intermetallic La₂Cu₂Au₃ (C2/m) was studied in GGA-PBEsol, where its formation energy equals -0.52 eV per atom. Within r²SCAN, GeTiO₃ (P4mm) is found to have a volume of 12.6 Å³ per atom. Within GW (G0W0 from r2SCAN), Pb2SeTe (P3m1) is found to have a calculated band gap of 1.48 eV. Experiment gives PbSe0.5Te0.5 (alloy, Fm-3m) a band gap of 0.3 eV (300 K, optical gap). Within EAM (force field), FePt6Ni (P4/mmm) is found to have a shear modulus (Hill average) of 76.21 GPa, a Young's modulus (Hill average) of 208.9 GPa, a highest zone-centre vibration of the computed cell of 204.2 cm⁻¹, a Poisson's ratio (Hill average) of 0.371, a longitudinal speed of sound in a polycrystal of 4.398 km/s and a transverse speed of sound in a polycrystal of 1.992 km/s. Within HISS, LaCoGe3 (I4mm) is found to have a density of states within about 0.2 eV of the Fermi level of 0.243 states/eV per atom. Within PET-MAD-S 1.6+D3(BJ) (machine-learned potential), C₆F₆ (P2₁/c) (remark: doubtful: it relaxed to a cell whose proportions differ from the given one's by over 8%) is found to have a volume of 12.1 Å³ per atom. Experimentally, C6F6 (I41/a) has a volume of 12.62 Å³/atom (125 K, diffraction). Within r²SCAN, Si4CSn3 (Cm) is found to have a shortest distance from C to its first shell of neighbours of 1.905 Å and a longest distance from C to its first shell of neighbours of 2.214 Å. Within r²SCAN, intermetallic LiTiCoSn (F4̄3m) (on the lattice of LiTiRhSn) is found to have a net magnetic moment of 0.00 μB per atom.